DFT results

r2SCAN+rVV10 shifted to the HSE06 gap run on CdAs2 (P41212) finished: static refractive index n(0) = 3.20, optical dielectric constant = 10.2, refractive index n (λ = 589 nm) = 4.14, long-wavelength refractive-index anisotropy = 0.066, Δn(589 nm) = 0.235, threshold energy for direct absorption of 1 per micrometer = 1.67 eV; vs experiment: CdAs2 (I4122): electronic permittivity 10 (high-frequency reflectivity), size of the birefringence 0.3 (at 10000 nm, optically positive, infrared dispersion of the refractive indices)
r2SCAN+U shifted to the HSE06 gap run on FeCsF4 (Pmma, #51) finished: static refractive index n(0) = 1.56, optical dielectric constant = 2.43, refractive index n (λ = 589 nm) = 1.58, long-wavelength refractive-index anisotropy = 0.028, Δn(589 nm) = 0.031, Abbe's number = 44
r2SCAN+rVV10 shifted to the HSE06 gap run on ZrTlLiCl6 (P-31c, #163) finished: static refractive index n(0) = 1.87, optical dielectric constant = 3.51, refractive index n (λ = 589 nm) = 1.93, long-wavelength refractive-index anisotropy = 0.027, Δn(589 nm) = 0.035, Abbe's number = 20
r2SCAN shifted to the HSE06 gap run on Zn3NF3 (Pm-3m, #221) finished: static refractive index n(0) = 1.88, optical dielectric constant = 3.54, refractive index n (λ = 589 nm) = 1.92, Abbe's number = 31, threshold energy for direct absorption of 1 per micrometer = 4.49 eV, computed blueshift of the absorption onset from the bandgap = 1.54 eV
r2SCAN shifted to the HSE06 gap run on K2Mg2Si2O7 (P-31m) finished: static refractive index n(0) = 1.65, optical dielectric constant = 2.73, refractive index n (λ = 589 nm) = 1.66, long-wavelength refractive-index anisotropy = 0.002, Δn(589 nm) = 0.002, Abbe's number = 77
r2SCAN shifted to the HSE06 gap+SOC run on Cd2HgTe3 (Cc, #9) finished: static refractive index n(0) = 3.07, optical dielectric constant = 9.44, refractive index n (λ = 589 nm) = 3.18, long-wavelength refractive-index anisotropy = 0.015, Δn(589 nm) = 0.186, threshold energy for direct absorption of 1 per micrometer = 0.76 eV
r2SCAN+U shifted to the HSE06 gap run on rutile MnF2 finished: static refractive index n(0) = 1.50, optical dielectric constant = 2.24, refractive index n (λ = 589 nm) = 1.51, long-wavelength refractive-index anisotropy = 0.021, Δn(589 nm) = 0.022, Abbe's number = 67; vs experiment: refractive index 1.476 (rutile, single crystal), electronic permittivity 2.25 (rutile, single crystal, along c, infrared reflectivity), size of the birefringence 0.029 (at 632 nm)
r2SCAN shifted to the HSE06 gap run on Pb4SnF10 (R-3m) finished: static refractive index n(0) = 1.83, optical dielectric constant = 3.34, refractive index n (λ = 589 nm) = 1.87, long-wavelength refractive-index anisotropy = 0.000, Δn(589 nm) = 0.001, Abbe's number = 30
r2SCAN shifted to the HSE06 gap run on Cu2Pt3O8 (P-1) finished: static refractive index n(0) = 2.70, optical dielectric constant = 7.28, refractive index n (λ = 589 nm) = 3.07, long-wavelength refractive-index anisotropy = 0.311, Δn(589 nm) = 0.386, threshold energy for direct absorption of 1 per micrometer = 2.40 eV
r2SCAN+rVV10 shifted to the HSE06 gap run on Au2Rb4AsP (Amm2, #38) finished: static refractive index n(0) = 2.57, optical dielectric constant = 6.59, refractive index n (λ = 589 nm) = 3.13, long-wavelength refractive-index anisotropy = 0.512, Δn(589 nm) = 0.781, threshold energy for direct absorption of 1 per micrometer = 2.03 eV
r2SCAN+rVV10 shifted to the HSE06 gap run on BaAg2SiTe2Se2 (C2) finished: static refractive index n(0) = 2.74, optical dielectric constant = 7.52, refractive index n (λ = 589 nm) = 3.08, long-wavelength refractive-index anisotropy = 0.211, Δn(589 nm) = 0.341, threshold energy for direct absorption of 1 per micrometer = 2.07 eV
r2SCAN+rVV10 shifted to the HSE06 gap run on C9H8N2S5 (P-1, #2) finished: static refractive index n(0) = 2.01, optical dielectric constant = 4.03, refractive index n (λ = 589 nm) = 2.15, long-wavelength refractive-index anisotropy = 0.473, Δn(589 nm) = 0.683, Abbe's number = 7.1
r2SCAN+rVV10 shifted to the HSE06 gap run on CdAsCl (P21/m, #11) finished: static refractive index n(0) = 2.67, optical dielectric constant = 7.12, refractive index n (λ = 589 nm) = 2.84, long-wavelength refractive-index anisotropy = 0.184, Δn(589 nm) = 0.166, threshold energy for direct absorption of 1 per micrometer = 1.15 eV
r2SCAN+U shifted to the HSE06 gap run on NiZn2F6 (C2/m, #12) finished: static refractive index n(0) = 1.51, optical dielectric constant = 2.27, refractive index n (λ = 589 nm) = 1.52, long-wavelength refractive-index anisotropy = 0.022, Δn(589 nm) = 0.024, Abbe's number = 72
r2SCAN shifted to the HSE06 gap run on InY3Na4O8 (R-3m, #166) finished: static refractive index n(0) = 1.82, optical dielectric constant = 3.31, refractive index n (λ = 589 nm) = 1.85, long-wavelength refractive-index anisotropy = 0.084, Δn(589 nm) = 0.091, Abbe's number = 37
r2SCAN shifted to the HSE06 gap run on PbHfAs2O8 (C2/m, #12) finished: static refractive index n(0) = 1.85, optical dielectric constant = 3.44, refractive index n (λ = 589 nm) = 1.89, long-wavelength refractive-index anisotropy = 0.074, Δn(589 nm) = 0.077, Abbe's number = 38
r2SCAN+U shifted to the HSE06 gap run on MnZnF4 (Pnc2, #30) finished: static refractive index n(0) = 1.51, optical dielectric constant = 2.29, refractive index n (λ = 589 nm) = 1.52, long-wavelength refractive-index anisotropy = 0.010, Δn(589 nm) = 0.010, Abbe's number = 71
r2SCAN shifted to the HSE06 gap run on perovskite PuSrO3 finished: static refractive index n(0) = 2.10, optical dielectric constant = 4.39, refractive index n (λ = 589 nm) = 2.20, long-wavelength refractive-index anisotropy = 0.040, Δn(589 nm) = 0.053, threshold energy for direct absorption of 1 per micrometer = 2.85 eV
r2SCAN shifted to the HSE06 gap run on KNaB12H12 (P1) finished: static refractive index n(0) = 1.75, optical dielectric constant = 3.05, refractive index n (λ = 589 nm) = 1.77, long-wavelength refractive-index anisotropy = 0.007, Δn(589 nm) = 0.008, Abbe's number = 42
r2SCAN shifted to the HSE06 gap run on wadeite-type HfK2Si3O9 finished: static refractive index n(0) = 1.62, optical dielectric constant = 2.62, refractive index n (λ = 589 nm) = 1.63, long-wavelength refractive-index anisotropy = 0.021, Δn(589 nm) = 0.023, Abbe's number = 66
r2SCAN+rVV10 shifted to the HSE06 gap run on NaH3 (C2/m, #12) finished: static refractive index n(0) = 1.46, optical dielectric constant = 2.14, refractive index n (λ = 589 nm) = 1.49, long-wavelength refractive-index anisotropy = 0.093, Δn(589 nm) = 0.104, Abbe's number = 21
r2SCAN+rVV10 shifted to the HSE06 gap run on PbSr4Te5 (I4/mmm, #139) finished: static refractive index n(0) = 2.76, optical dielectric constant = 7.62, refractive index n (λ = 589 nm) = 3.72, long-wavelength refractive-index anisotropy = 0.241, Δn(589 nm) = 1.218, threshold energy for direct absorption of 1 per micrometer = 1.87 eV
r2SCAN shifted to the HSE06 gap run on Ba2Te3O10 (C2/m) finished: static refractive index n(0) = 2.08, optical dielectric constant = 4.32, refractive index n (λ = 589 nm) = 2.16, long-wavelength refractive-index anisotropy = 0.020, Δn(589 nm) = 0.028, threshold energy for direct absorption of 1 per micrometer = 2.68 eV
r2SCAN+U+rVV10 shifted to the HSE06 gap run on VNa6Br6Cl2 (Fm-3m, #225) finished: static refractive index n(0) = 1.68, optical dielectric constant = 2.83, refractive index n (λ = 589 nm) = 1.71, Abbe's number = 41, threshold energy for direct absorption of 1 per micrometer = 5.67 eV, computed blueshift of the absorption onset from the bandgap = 1.39 eV
r2SCAN+U+rVV10 shifted to the HSE06 gap run on RbCuMoBr6 (C2) finished: static refractive index n(0) = 1.97, optical dielectric constant = 3.89, refractive index n (λ = 589 nm) = 1.90, long-wavelength refractive-index anisotropy = 0.191, Δn(589 nm) = 0.410, threshold energy for direct absorption of 1 per micrometer = 1.70 eV
r2SCAN+U+rVV10 shifted to the HSE06 gap run on NH10Fe3S2O14 (C2, #5) finished: static refractive index n(0) = 1.77, optical dielectric constant = 3.12, refractive index n (λ = 589 nm) = 1.81, long-wavelength refractive-index anisotropy = 0.054, Δn(589 nm) = 0.069, Abbe's number = 22; vs experiment: NH10Fe3S2O14 (ammoniojarosite, R-3m): refractive index 1.8 (at 589 nm)
r2SCAN shifted to the HSE06 gap run on Li4PoO5 (P-1, #2) finished: static refractive index n(0) = 1.97, optical dielectric constant = 3.88, refractive index n (λ = 589 nm) = 2.04, long-wavelength refractive-index anisotropy = 0.057, Δn(589 nm) = 0.063, Abbe's number = 15
r2SCAN+rVV10 shifted to the HSE06 gap run on AuTl2Br5 (C2/m, #12) finished: static refractive index n(0) = 2.69, optical dielectric constant = 7.23, refractive index n (λ = 589 nm) = 3.13, long-wavelength refractive-index anisotropy = 0.964, Δn(589 nm) = 1.635, threshold energy for direct absorption of 1 per micrometer = 1.57 eV
r2SCAN+rVV10 shifted to the HSE06 gap run on CrO3 (Amm2, #38) finished: static refractive index n(0) = 2.14, optical dielectric constant = 4.56, refractive index n (λ = 589 nm) = 2.24, long-wavelength refractive-index anisotropy = 0.322, Δn(589 nm) = 0.396, Abbe's number = 14; vs experiment: CrO3 (Ama2): refractive index 1.634 (film, at 193 nm)
r2SCAN+rVV10 shifted to the HSE06 gap run on Mo3Te2Se4 (P-6m2) finished: static refractive index n(0) = 3.72, optical dielectric constant = 13.8, refractive index n (λ = 589 nm) = 4.22, long-wavelength refractive-index anisotropy = 0.832, Δn(589 nm) = 0.860, threshold energy for direct absorption of 1 per micrometer = 1.50 eV
r2SCAN shifted to the HSE06 gap run on RbOH (P21/m, #11) finished: static refractive index n(0) = 1.53, optical dielectric constant = 2.35, refractive index n (λ = 589 nm) = 1.55, long-wavelength refractive-index anisotropy = 0.011, Δn(589 nm) = 0.009, Abbe's number = 51
r2SCAN+rVV10 shifted to the HSE06 gap run on Cs4SnO4 (P21/c) finished: static refractive index n(0) = 1.79, optical dielectric constant = 3.20, refractive index n (λ = 589 nm) = 1.83, long-wavelength refractive-index anisotropy = 0.014, Δn(589 nm) = 0.016, Abbe's number = 30